Simulation summary

| compound | space group | case | theory | remark | result | lab value |
|---|---|---|---|---|---|---|
| Al₂BaO₆Zr | No. 148 | - | SevenNet-l3i5+D3(BJ) (machine-learned potential) | without LO-TO splitting | top zone-centre optical mode 611 cm^-1 | - |
| PdSc₂Zn | No. 225 | - | LDA | doubtful: it includes the strain energy of another functional's geometry | formation energy per atom -0.64 eV atom⁻¹ | - |
| KNb₃O₉Rb₂ | No. 156 | external pressure of 3 GPa | HSE06 | - | calculated direct gap Eg,dir 4.124 eV; median energy of optical transitions 9.428 eV | - |
| lead hafnate | No. 46 | +1.5% [001]/[010] shear strain | HSE06 | - | calculated Eg 3.18 eV | unstrained PbHfO3 (perovskite, Pbam): band gap = 3.4 eV (optical measurement) |